Calculated properties

KRhSe2 in C2/m
functional: HSE06
volume: 23.0 A^3/atom

Ir₂Sb₂TaY in Pmn2₁, orthorhombic
functional: PET-OMAD-S+D3(BJ) (machine-learned potential)
volume: 20.5 A^3/atom

InLaRh in P-62m, hexagonal
functional: r²SCAN
volume: 23.2 A^3/atom

double perovskite La₂NiO₆Ru
functional: GGA-PBEsol
volume: 12.0 A^3/atom
observed: volume = 12.25 Å³/atom (diffraction)

Ag₅NiPt₂ in Cmmm, orthorhombic
functional: LDA
volume: 15.0 A^3/atom

ZrIrSb in P-42m
functional: GGA-PBEsol
volume: 21.3 A^3/atom

C₃GeSi₄ in Pmn2₁, orthorhombic
functional: r²SCAN
volume: 12.5 A^3/atom

GaIn₃Mg₂O₈ in R3m, rhombohedral
functional: MACE-MPA-0 (machine-learned potential)
volume: 12.4 A^3/atom